First-principles data

compound, space group, theory, remark, result, measured
ScAlO3 perovskite, Pnma, vdW-DF-cx, -, isotropic shear modulus 125 GPa; isotropic Young's modulus 316 GPa; isotropic Poisson's ratio 0.259; elastic constant C11 443 GPa; elastic constant C12 152 GPa; elastic constant C13 137 GPa, "shear modulus 140 GPa (perovskite, isotropic aggregate)"
MnV2O4 (manganese vanadium oxide), Fd-3m, DFT-HSE06, -, spin moment of Mn 4.03 μB; spin moment of V 1.56 μB, "ordered moment 4.2 μB (for Mn, roughly, at 5 K, by neutron diffraction, on a powder), ordered moment 1.3 μB (for V, roughly, at 5 K, by neutron diffraction, on a powder)"
Fe2SiO4 olivine, -, DFT (LDA), -, isotropic shear modulus 57.6 GPa; isotropic Young's modulus 154 GPa; isotropic Poisson's ratio 0.335; elastic constant C11 181 GPa; elastic constant C12 94.2 GPa; elastic constant C13 146 GPa, "shear modulus 51 GPa (300 K), Young's modulus 141 GPa (296 K, from the bulk modulus and Poisson's ratio measured by Chung), Poisson's ratio 0.336 (300 K, isotropic, derived from measured elastic moduli)"
TlBiS2 (thallium bismuth sulfide), R-3m, r²SCAN+D3, -, volume 26.8 Å³/atom, "volume 26.59 Å³/atom (295 K, diffraction)"
Ni3V2O8, Cmce, HSEsol, -, theoretical least direct gap 4.00 eV, "band gap 2.29 eV (Kagome staircase, single crystal, 300 K, optical absorption)"
LuN (lutetium nitride), Fm-3m, vdW-DF-cx, -, lattice constant a 4.715 Å, a = 4.765 Å (rocksalt)
Pb4V2O4(Se2O5)(SeO3)4, Fdd2, DFT-r2SCAN, -, volume 15.3 Å³/atom, "volume 15.07 Å³/atom (296 K, diffraction)"
Th2S3 (thorium sulfide), Pnma, revPBE, -, energy of formation -1.88 eV/atom, "formation enthalpy -258.6 kcal/mol (298 K, solution calorimetry)"
BaMn2Sb2 (barium manganese antimonide), I4/mmm, r²SCANh, -, theoretical least direct gap 1.29 eV, "band gap 0.41 eV (tetragonal ThCr2Si2-type, four-probe electrical resistivity)"
CsBiGeS4, P21/c, rVV10, -, lattice constant a 6.657 Å; lattice constant b 6.902 Å; lattice constant c 19.116 Å; cell angle β 112.47 degrees, -
DyCuGe, P63mc, DFT-HSE06, -, volume 18.9 Å³/atom, -
half-Heusler LiCdP, -, HSE06+D3, -, lattice constant a 5.970 Å, a = 6.1 Å (MgAgAs type)
rock-salt RbBr, -, DFT-HSE06, "of the electrons alone, at long wavelengths", refractive index 1.54; birefringence 0.000, "refractive index 1.53 (wavelength region 1-8 um, derived from dielectric constant)"
Ru2TiSi, Fm-3m, revPBE, -, lattice constant a 6.020 Å, "a = 5.96 Å (L2_1, powder, XRD Rietveld refinement)"
tetragonal FeTe, P4/nmm, BLYP, it relaxed far from the starting structure, lattice constant a 4.030 Å; lattice constant c 14.272 Å, "a = 3.822, c = 6.281 Å (tetragonal, polycrystal, 300 K, XRD Rietveld refinement)"
rock-salt YS, Fm-3m, BEEF-vdW, -, lattice constant a 5.542 Å, a = 5.496 Å (cubic)
cubic Laves phase HfV2, -, DFT-PBEsol, -, lattice constant a 7.218 Å, "a = 7.4 Å (C15 Laves, 298 K)"
GdAl2, Fd-3m, vdW-DF-cx, -, energy of formation -0.55 eV/atom, -
α-MoSi2, -, LAK, -, elastic constant C33 535 GPa; elastic constant C44 207 GPa; elastic constant C66 197 GPa, "C33 514.5 GPa, C44 207 GPa (C11b, single crystal, 0 K values), C66 200 GPa (C11b, single crystal, 0 K values)"
cubic perovskite BaIrO3, -, vdW-DF-cx, -, longitudinal speed of sound 5.37 km/s; transverse speed of sound 2.75 km/s; Debye temperature 391 K, "BaIrO3 (3C): Debye temperature 335 K (calorimetric, low-temperature specific heat)"
Dy4GaSbS9, Aea2, PBE+D3, 4f levels left out, theoretical least direct gap 2.24 eV, band gap 2.58 eV (orthorhombic)
bunsenite (NiO), -, vdW-DF3-opt2, -, spin moment of Ni 1.31 μB, "ordered moment 2 μB (rock salt, for Ni)"
colquiriite LiCaAlF6, -, AM05, -, volume 11.8 Å³/atom, volume 11.63 Å³/atom (diffraction)
perovskite RbMnF3, Pm-3m, DFT (LDA), -, electronic permittivity 3.02, "electronic permittivity 2.09 (single crystal, infrared reflectivity at room temperature)"